Calculated properties

Compound & Space group & Case & expt. & Theory & Volume [Å³ per atom] \\
\hline
Pb4GeSTe4 & I4mm & - & - & r²SCAN & 33 \\
LuSF & R-3m & - & volume = 18.72 Å³/atom (diffraction) & PBEsol & 18 \\
La3Cu3Sb4 & I-43d & ε_biax = -0.75% in the (110) plane & - & r²SCAN & 24 \\
BeMg3S2Te2 & R3m & - & - & HISS & 25 \\
HfZrPtS6 & P3m1 & - & - & r2SCAN+D3(BJ) & 21 \\
FeAu12In3 & P4/mmm & - & - & PBEsol & 17 \\
BaSr2O3 & C2/c & - & - & r2SCAN+D4 & 18 \\
CoPd7B4 & Amm2 & - & - & PET-OMat-S (machine-learned potential) & 12 \\